Calculated properties

Task: estimate the r²SCAN result for BaRh6Ge4 [P-6m2].
Answer: (ρλ)_max (worst transport axis) 25.3 ×10⁻¹⁶ Ω m²

Task: estimate the HSE06 result for EuKS2 [#166].
Answer: calculated direct band gap 1.53 eV

Q: What does r²SCAN give for Ga5Ag4Ca2 [#71]?
A: The distance between the nearest silver and gallium atoms is 2.65 Å, the closest Ga–Ga contact distance is 2.65 Å and the distance between the nearest calcium and silver atoms is 3.09 Å.

Task: estimate the r²SCAN result for AlTi2C [#166].
Answer: elastic shear modulus 105 GPa, Young's modulus E 253 GPa, Poisson's ratio 0.20, theoretical density 4.02 g/cm3, K 142 GPa and A^U 0.61
Experimentally, AlTi2C (211 MAX phase, P63/mmc) has a density of 4.1 g/cm³. Experimentally, AlTi2C (P63/mmc) has a shear modulus of 118 GPa (polycrystal, ultrasonic speeds of sound), a Young's modulus of 277 GPa (polycrystal, ultrasonic speeds of sound), a Poisson's ratio of 0.19 (polycrystal, ultrasonic speeds of sound) and a bulk modulus of 139.6 GPa (polycrystal, 298 K, resonant ultrasound spectroscopy).